{"compound": "Cd2TiGeO6 (211) surface", "space_group": "P21/c, monoclinic", "method": "DFT (r2SCAN)", "surface formation energy [J m⁻²]": 1.0}
{"compound": "Hf3TaSn2B6", "space_group": "P3m1", "method": "DFT (r2SCAN)", "bulk modulus B_0 [GPa]": 176}
{"compound": "Ta6Au3N2", "space_group": "C2/m, monoclinic", "method": "DFT (r2SCAN)", "theoretical density [g/cm^3]": 16.67, "energy relative to the most stable decomposition products [meV atom⁻¹]": 70, "cohesive energy [eV per atom]": 6.69, "electronic DOS g(E_F) [per eV per atom]": 0.62}
{"compound": "Mg2Ir5BeB2", "space_group": "P4/mbm, tetragonal", "method": "DFT (r2SCAN)", "theoretical density [g/cm^3]": 14.15, "energy relative to the most stable decomposition products [meV atom⁻¹]": -40, "cohesive energy [eV per atom]": 6.08, "electronic DOS g(E_F) [per eV per atom]": 0.35}
{"compound": "GeSi2N4", "space_group": "P21/m, monoclinic", "method": "DFT (r2SCAN)", "cell volume per atom [Å3/atom]": 11}
{"compound": "Ta4Mo3Os (112) surface", "space_group": "Pmmm, orthorhombic", "method": "DFT (r2SCAN)", "WF [eV]": 4.6}
{"compound": "In2SbAs", "space_group": "P212121, orthorhombic", "method": "r2SCAN+rVV10", "total magnetic moment per atom [μB/atom]": 0.0}
{"compound": "Ni5B3 (102) surface", "space_group": "I4/mcm, tetragonal", "system": "no spin", "method": "DFT (r2SCAN)", "surface formation energy [J m⁻²]": 2.2}
{"compound": "SrSn3F12", "space_group": "P-1", "method": "DFT (r2SCAN)", "ΔE_f [eV per atom]": -3.0}
{"compound": "Ba4Zn4Ge19", "space_group": "I-43m", "method": "DFT (r2SCAN)", "bulk modulus B_0 [GPa]": 62}
{"compound": "CdGa32Al3N36", "space_group": "P3, trigonal", "method": "DFT (r2SCAN)", "remark": "the magnetic order is undecided", "total magnetic moment per atom [μB/atom]": 0.0}
{"compound": "chlorargyrite (AgCl)", "measured": "volume 21.33 Å³/atom (diffraction)", "method": "DFT (r2SCAN)", "cell volume per atom [Å3/atom]": 21}